Simulation summary

We ran LDA on monoclinic S4 Se4 Sn3 Ti1 (space group C2/m) and found that its calculated energy band gap is 0.00 eV.
When the (010) surface of Bi2Se3 (space group Pnma) (6.2 Å film) is calculated with PBEsol, the ionization energy is 4.92 eV.
When the monoclinic Al1 Ga1 In1 P3 (0 1 0) surface (space group Cm) (6.0 Å film) is calculated with PET-MAD-S 1.6 (machine-learned potential), the γ_surf is 0.90 J m⁻².
When the (110) surface of Nb2CrFe (space group P4/mmm) (4.3 Å film) is calculated with PBEsol, the magnetic moment is 0.41 μB/atom.
We ran PBEsol on trigonal niobium disilicide (NbSi2) (space group P3_212) and found that its lattice parameter a is 4.770 Å and its cell parameter along the c axis is 6.569 Å.
We ran r²SCAN+D3(BJ) on a two-dimensional structure of Janus SnSSe (3 layers) and found that its calculated energy band gap is 0.93 eV. When SnSSe (alloy, P-3m1) is measured, the band gap is 1.59 eV (nanostructure, diffuse reflectance).
We ran PET-OMAD-S (machine-learned potential) on rhombohedral Pb1 S6 Si2 Sn1 (space group R3) (remark: doubtful: the cell and its end members may not have kept one structure) and found that its enthalpy of mixing ΔH_mix from the R3c end members PbSiS3 and SnSiS3 is 0.035 meV per atom.
When trigonal Ge1 Mg3 P6 Si2 (space group P31m) is calculated with r2SCAN (remark: doubtful: the average over energy may be far from the value at the Fermi level itself, and can even change the other way), the density of states N(E) averaged over approximately E_F ± 0.4 eV is 0.167 states/eV per atom.
We ran PBEsol on the (10-10) surface of 4H-SiC (space group P63mc) (5.3 Å film, hydrogen-capped) and found that its electron affinity is 2.05 eV.
We ran LDA on the (11-20) surface of Hg4ZnSeTe4 (space group R3m) (9.0 Å film) and found that its electron affinity is 4.34 eV.
When I on the Se site (next to 3 W) in trigonal S2 Se2 Ta1 W1 (space group P3m1) (1 in 8) is calculated with PBE+D3(BJ), the lattice parameter a is 3.297 Å, the cell parameter along the c axis is 12.32 Å, the ⟨d⟩ from the doped site to its 3 NNs is 2.746 Å and the relative change in mean atomic volume is 0.139 %.
When MnBi2S2Te2 (space group R3m) is calculated with LDA, the volume per atom is 25.6 Å³ per atom.
We ran PBE on Sr2Pb2Bi2AsCl3 (space group Cm) and found that its ΔH_f is -1.07 eV/atom.
We ran PBE on Ga (space group Fm-3m) and found that its density of states N(E) averaged over approximately E_F ± 0.4 eV is 0.405 states/eV per atom.
When insoluble anhydrite (calcium sulphate) is calculated with HSE06@PBE, the calculated min. direct gap is 8.633 eV.
When N on the O site (site 1 of 3) in orthorhombic tantala (Ta2O5) (space group Cmmm) (10% N) is calculated with PBE0@PBE (remark: doubtful), the calculated width of the largest electronic gap close to E_F is 2.348 eV. Experiment gives undoped Ta2O5 (phase not stated) a band gap of 4.0 eV.
We ran r2SCAN on orthorhombic Mo1 Si6 W2 (space group Fmmm) and found that its lattice parameter a is 4.540 Å, its lattice parameter b is 7.809 Å and its cell parameter along the c axis is 13.62 Å.
We ran PBE on orthorhombic BZO (BaZrO3) (space group Imma) and found that its density is 6.042 g cm⁻³, its mean distance to the closest neighbouring atom is 2.282 Å, its lattice parameter a is 5.990 Å, its lattice parameter b is 8.471 Å, its cell parameter along the c axis is 5.991 Å and its average nearest-neighbor distance around Ba (CN = 8) is 2.977 Å. In the lab, BaZrO3 (cubic, Pm-3m) shows a density of 6.26 g/cm³ (theoretical (X-ray) density).
When the rhombohedral Cd1 Li4 P2 (11-20) surface (space group R-3m) (8.7 Å film) is calculated with PBE, the ionization energy is 4.23 eV.
When Sn substituting for Ti in CuTi2S4 (space group I41/amd) (1 in 8) is calculated with PBEsol, the density of states N(E) averaged over approximately E_F ± 0.4 eV is 0.398 states/eV per atom.
We ran HSE06 on the (101) surface of NiS (space group P42/mmc) (8.5 Å film) and found that its calculated energy band gap is 1.46 eV. Measurements on bulk NiS (hexagonal NiAs-type, low-temperature phase, P63/mmc) find a band gap of 0.15 eV (single crystal, optical reflectivity).
We ran r2SCAN on the rock-salt zirconium mononitride (1 1 0) surface (space group Fm-3m) (9.7 Å film) and found that its vacuum work function is 2.65 eV. In experiments on ZrN (Fm-3m), the work function is 3.9 eV.
When the (010) surface of Ge2STe (space group Cm) (6.1 Å film) is calculated with SevenNet-l3i5 (machine-learned potential), the γ_surf is 0.28 J m⁻².
When a neutral vacancy on the Zr sublattice (site 1 of 2) in tetragonal ordered Hf0.25Zr0.75O2 (space group P-4m2) (48-atom cell) is calculated with PBEsol, the average outward movement of the atoms coordinating the defect site is 0.076 Å and the largest atomic shift in the host crystal is 0.182 Å.